Simulation summary

Crystal, Symmetry, Theory, Volume [Å^3/atom], experiment
Bi2S6O21, "P-1, No. 2", DFT-r2SCAN, 13.5, -
ilmenite-type ZnGeO3, -, DFT-r2SCAN, 9.9, -
η-Co2Mo4C, -, DFT-PBEsol, 12.4, -
Ni3O4, "Cmmm, No. 65", r2SCAN+U, 9.9, -
VTiO3, "R-3, No. 148", DFT-HSE06, 10.4, -
wurtz-stannite CdLi2SiS4, -, DFT-HSE06, 20.7, -
Mg2CaP2, "P-3m1, No. 164", DFT-r2SCAN, 21.5, -
PbLiF5, "C2/c, No. 15", r2SCANh, 15.2, -
Li3SbO4, P2/c, DFT-r2SCAN, 9.4, "volume = 9.49 Å³/atom (293 K, diffraction)"
ullmannite-type PdSbS, -, DFT-r2SCAN, 20.3, -
Fe4Mn5O12, "P-1, No. 2", r2SCAN+U, 11.2, -
rutile-type MgH2, -, DFT-r2SCAN, 10.0, volume = 10.27 Å³/atom (diffraction)
SbTeBr, Pnma, r2SCAN+rVV10, 32.9, -
Ag3Ti, "P4/nmm, No. 129", DFT-r2SCAN, 17.2, -
BaMg3TiN4, P-1, DFT-r2SCAN, 14.0, -
ZnMn3C, "Pm-3m, No. 221", DFT-r2SCAN, 12.5, -